Within vdW-DF-cx, orthorhombic MgSiN2 (Pna21) is found to have an atomic volume of 11 Å³/atom.

GeSn4S2Te3 (I4mm) (pressurized to 1 GPa) was studied in LDA, where its atomic volume equals 27 Å³/atom.

TaNbBi2 (Imm2) was studied in PBE, where its atomic volume equals 24 Å³/atom.

TiAgPt2 (P4/mmm) was studied in PBEsol, where its atomic volume equals 15 Å³/atom.

Within EAM (force field), FeNi2 (Cmcm) is found to have an atomic volume of 11 Å³/atom.

Within LDA, Tl2SiF6 (Fm-3m) is found to have an atomic volume of 15 Å³/atom.

NiAl2 (C2/m) (under biaxial strain of -1.5% in the (001) plane) was studied in PET-OMat-S (machine-learned potential), where its atomic volume equals 13 Å³/atom.

Within PBE+D3, SiO2 (P3121) (under biaxial strain of +1.2% in the (0001) plane) is found to have an atomic volume of 13 Å³/atom. In the lab, unstrained SiO2 (P3221) shows a volume of 12.55 Å³/atom (diffraction).